Computed values

trigonal cesium hexafluororhenate(IV) (Cs2ReF6) in P-3m1, trigonal, -0.75% biaxial strain in the (0001) plane | DFT-r2SCAN | volume: 18.7 Å³ per atom
orthorhombic TiNbRh2Cu in Ama2, orthorhombic, on the lattice of TiNbCo2Cu | DFT-HSE06 | calculated band gap: 0.00 eV
rhombohedral ordered BiSbS0.5Te2.5 in R3m, rhombohedral, +2% uniaxial strain along [11-20] | r²SCAN+D3(BJ) | me*: 0.22 m₀
tetragonal MgZnC in P4_2/mmc, tetragonal | DFT-PBEsol | volume: 12.1 Å³ per atom
triclinic C10H6Cl2AuI4N2 in P-1, triclinic | r²SCAN+rVV10 | calculated band gap: 0.00 eV
FeNi5 in P4/mmm, +2% biaxial strain in the (001) plane | PET-OMat-S (machine-learned potential) | volume: 11.1 Å³ per atom
tetragonal antimony oxybromide (SbOBr) in P4/nmm, tetragonal, +4.5% biaxial strain in the (001) plane | rev-vdW-DF2 (remark: doubtful) | hole effective mass (harmonic mean over directions): 0.964 m₀
tetragonal AlPd6Te in P4/mmm, tetragonal | DFT-PBEsol (remark: without LO-TO splitting) | top zone-centre optical mode: 246 cm^-1
tetragonal La2Sn2O5Se2 in I4/mmm, tetragonal | B3PW91 | photon energy at which the absorption coefficient reaches 10 μm⁻¹: 2.908 eV | reflectance at 589 nm: 18.83 % | refractive index n (λ = 589 nm): 2.524 | imaginary part of the refractive index at 589 nm: 0.138 | refractive index n (λ = 193 nm): 2.550 | imaginary part of the refractive index at 193 nm: 0.958
β-magnesium pyrophosphate in C2/m, monoclinic | DFT-r2SCAN | volume: 10.6 Å³ per atom [experimental value: volume 10.69 Å³/atom (diffraction)]
rhombohedral CaHfN2 in R-3m, rhombohedral, R-3m order | r²SCANh | calculated band gap: 1.50 eV
monoclinic CuAgCdSiSe2Te2 in C2, monoclinic | PET-OMat-S (machine-learned potential) | softest optical mode frequency at q = 0 (negative if unstable): 31.54 cm^-1
cubic lead (Pb) in Pm-3n, cubic | DFT-r2SCAN | density: 10.78 g/cm3 | mean nearest-neighbour (NN) spacing: 3.266 Å | unit cell dimension a: 6.344 Å | average first-shell bond length around the Pb site: 3.655 Å [experimental value: Pb (Fm-3m): density 11.34 g/cm³ (cast)]
trigonal FrKNaP in P-3m1, trigonal | DFT-HSE06 | calculated minimum direct band gap: 0.377 eV | Hill shear modulus: 4.13 GPa | Hill Young's modulus EH: 9.99 GPa | C11: 28.80 GPa | C12: 7.76 GPa | C13: 1.52 GPa
monoclinic Ru3Ni3Ge2Si2 in Cm, monoclinic | DFT-PBEsol | volume: 13.5 Å³ per atom
tetragonal Zr2WSi2 in P4/mbm, tetragonal | DFT-r2SCAN | ΔEf: -0.78 eV atom⁻¹